Calculated properties

Task: estimate the HSE06+D3(BJ) result for NiTe [R-3m] (+2% uniaxial strain along [1-100], other dimensions held).
Answer: calculated bandgap energy 0.00 eV

Task: estimate the M06 result for monoclinic In2Ga2S5Se [C2].
Answer: calculated bandgap energy 1.43 eV

Task: estimate the hybrid DFT (HSE06) result for monoclinic Rb2KTlBr4 [P2/m] (same cell size and shape as Rb2KTlI4).
Answer: calculated bandgap energy 4.67 eV

Q: What does hybrid DFT (HSE06) give for cubic Rb2PdH6 [Fm-3m] (uniaxially strained by +0.8% along [110])?
A: The calculated bandgap energy is 4.50 eV.

Q: What does DFT-PBEsol give for rhombohedral Pb3SnS4 [R-3m] (at 2 GPa)?
A: The calculated bandgap energy is 0.00 eV.

Q: What does hybrid DFT (HSE06) give for tetragonal LiCuInAlTe4 [I-4] (uniaxially strained by +3% along [110])?
A: The calculated bandgap energy is 2.05 eV.

Q: What does HSE06+D3(BJ) give for In3GaSe2S2 [R3m]?
A: The calculated bandgap energy is 1.50 eV.

Task: estimate the hybrid DFT (HSE06) result for orthorhombic KRb3Br3ClF4 [Amm2].
Answer: calculated bandgap energy 3.73 eV

Q: What does GW (G0W0 from r²SCAN) give for rhombohedral MgZn3S2Se2 [R3m] (uniaxially strained by -1% along [0001])?
A: The calculated bandgap energy is 2.98 eV.

Q: What does hybrid DFT (HSE06) give for tetragonal FrCsAt2 [P4/mmm] (under biaxial strain of -1.6% in the (001) plane)?
A: The calculated bandgap energy is 3.56 eV.

Q: What does DFT (LDA) give for tetragonal Ag4NiAu [P4/mmm] (same cell size and shape as Rh4NiAu)?
A: The calculated bandgap energy is 0.00 eV.

Task: estimate the AM05 result for monoclinic Mg2HgSeTe2 [Cm].
Answer: calculated bandgap energy 1.08 eV

Task: estimate the HISS result for wurtzite InAs.
Answer: calculated bandgap energy 0.87 eV
As measured, InAs (wurtzite, P63mc) has a band gap of 0.48 eV (nanostructure, 10 K, polarized photocurrent spectroscopy).

Q: What does OFR2 give for tetragonal Ru2CuZn [P4mm]?
A: The calculated bandgap energy is 0.00 eV.

Task: estimate the LAK result for orthorhombic MoPAs [Cmc2_1].
Answer: calculated bandgap energy 0.00 eV

Q: What does MN15-L give for CaMgSe2 [P4/mmm] (-1% biaxial strain in the (100) plane)?
A: The calculated bandgap energy is 2.36 eV.